Calculated properties

| Crystal | Space group | Case | Method | Remark | Result | observed |
|---|---|---|---|---|---|---|
| LuSe | P63/mmc | - | DFT (PBEsol) | - | DOS within ~0.2 eV of E_F 0.294 states/eV per atom | - |
| C5FeO5 | C2/c, monoclinic | - | HSE06+D3 | - | average electron effective mass 3.51 m0 | - |
| B2 ruthenium aluminide | - | biaxial ε_∥ = -0.8%, (110) plane | DFT (PBEsol) | - | computed E_g 0.0 eV | unstrained RuAl (Pm-3m): band gap 0 eV (metallic, no gap) |
| LaLi3Al2 | P6/mmm, hexagonal | uniaxial [11-20] strain of +1% | MACE-MPA-0 (machine-learned potential) | - | V/N 21 Å³/atom | - |
| InGa6P7 | I-4m2, tetragonal | biaxial ε_∥ = +1%, (110) plane | hybrid DFT (HSE06) | - | V/N 21 Å³/atom | - |
| Ta3TiMn8In4 | Pm-3m, cubic | - | rMS-RPBEl | doubtful: it includes the strain energy of another functional's geometry | formation energy from the elements 0.1 eV per atom | - |
| B2 TiRu | - | - | DFT (PBEsol) | - | second-order elastic constant C44 94.01 GPa; ν (Hill average) 0.286; longitudinal wave velocity of the polycrystalline aggregate 6.685 km/s; polycrystalline transverse sound velocity 3.659 km/s; Debye temperature Θ_D from the average sound velocity 502.8 K | - |
| LaTiAgN | Cmcm, orthorhombic | cell parameters taken from LaZrAgN | PBEsol+DMFT | - | max. long-lived d moment (PM state) 0.171 μB; maximum short-time (τ = 0) d-shell moment 1.519 μB; mass enhancement m*/m 1.113 | - |
| In2Si2O7 | Fd-3m | +1% biaxial strain in the (001) plane | MACE-MPA-0+D3(BJ) (machine-learned potential) | - | elastic strain energy 2.761 meV atom⁻¹; direction-averaged in-plane stress σ_ip (positive for tension) 4.495 GPa | - |
| cubic LaMn7O12 | - | under an applied pressure of 8 GPa | DFT (PBEsol) | - | computed E_g 0.0 eV | - |
| SnSeO5 | C2/c, monoclinic | - | DFT (PBEsol) | - | V/N 14 Å³/atom | - |
| Fe2Co3Ga | P-3m1, trigonal | biaxial ε_∥ = +3%, (0001) plane | DFT (PBEsol) | - | net magnetization 1.6 Bohr magnetons per atom | - |
| alpha-PbO2-type tin dioxide | Pbcn, orthorhombic | -4.5% equibiaxial strain in (100), other strain components zero | hybrid DFT (HSE06) | - | computed lowest direct bandgap 4.029 eV; reciprocal of the direction-averaged inverse hole effective mass 1.467 m0; median optical transition energy 12.17 eV | SnO2 (Pbcn): band gap 3.74 eV (film, optical transmission) |
| Au4Li3 | Immm | - | DFT (PBEsol) | without LO-TO splitting | ω_max(Γ) 376 1/cm | - |
| ScHOSe | Cmc2_1, orthorhombic | - | HSE06+D3 | - | V/N 17 Å³/atom | - |
| Mg3Cu2In2 | R-3m | - | DFT (PBEsol) | - | V/N 19 Å³/atom | - |
| Cu2ZnO3 | P-3m1, trigonal | - | DFT (r2SCAN) | - | crystal density 7.056 g/cc; mean nearest-neighbour distance 2.108 Å; lattice parameter along the a axis 2.992 Å; lattice parameter c 7.301 Å; mean distance between the copper site and the 6 closest atoms 2.111 Å | - |
| Nb8Pb | I4/mmm, tetragonal | - | rMS-RPBEl | - | computed E_g 0.0 eV | - |
| WMnFeGa | P4_222, tetragonal | under an applied pressure of 15 GPa | DFT (PBEsol) | - | computed E_g 0.0 eV | - |
| manganese silicon telluride | P-31c, trigonal | - | TM | not the ground state | DOS within ~0.4 eV of E_F 0.439 states/eV per atom; degree of spin polarisation around E_F -3.22 %; largest on-site spin moment 4.088 μB | ordered moment 4.55 μB (for Mn, neutron diffraction) |
| Ca2LaNbO6 | P21/c | +1% uniaxial strain along [001] | hybrid DFT (HSE06) | - | computed lowest direct bandgap 5.069 eV | - |
| Zr4FeCu3 | P4/mmm | - | optB88-vdW | - | DOS within ~0.2 eV of E_F 1.131 states/eV per atom; largest on-site spin moment 1.039 μB | - |
| HfSn2SSe5 | P3m1, trigonal | - | rev-vdW-DF2 | - | average electron effective mass 0.39 m0 | - |
| USb2 | P4/nmm | +0.5% uniaxial strain along [100] | DFT (r2SCAN) | - | net magnetization 0.0 Bohr magnetons per atom | - |
| Zr2PtS6 | P-3m1, trigonal | - | HSE06+D3(BJ) | - | computed lowest direct bandgap 1.828 eV; reciprocal of the direction-averaged inverse hole effective mass 0.693 m0 | - |
| lead hafnate | I4/m, tetragonal | under an applied pressure of 5 GPa | GW (G0W0 from r2SCAN) | - | computed lowest direct bandgap 3.183 eV | PbHfO3 (perovskite, Pbam) at ambient pressure: band gap 3.4 eV (optical measurement) |
| V4N | Pm-3m | +0.5% biaxial strain in the (110) plane | DFT (r2SCAN) | - | DOS within ~0.2 eV of E_F 1.121 states/eV per atom; elastic strain energy -0.387 meV atom⁻¹; direction-averaged in-plane stress σ_ip (positive for tension) -1.272 GPa | - |
| Na2La2AsCl5 | I4/mmm, tetragonal | - | r2SCAN+D3(BJ) | - | lattice parameter along the a axis 5.912 Å; lattice parameter c 17.94 Å; crystal density 3.051 g/cc; mean nearest-neighbour distance 2.833 Å | - |
| Pd9SnPb2 | P-3m1, trigonal | - | DFT (r2SCAN) | - | lattice parameter along the a axis 5.734 Å; lattice parameter c 7.023 Å; crystal density 12.38 g/cc; mean nearest-neighbour distance 2.839 Å | - |
| Lu2GeO2 | I4/mmm, tetragonal | - | MACE-MPA-0 (machine-learned potential) | - | second-order elastic constant C44 6.74 GPa; ν (Hill average) 0.322 | - |
| Bi2SbTe3 | P-3m1, trigonal | uniaxial [0001] strain of -3% | r2SCAN+D3(BJ) | - | ⟨ε_⊥⟩ 0.748 % | - |
| CoNi7 | P-6m2, hexagonal | - | EAM (force field) | - | K_0 161 GPa | - |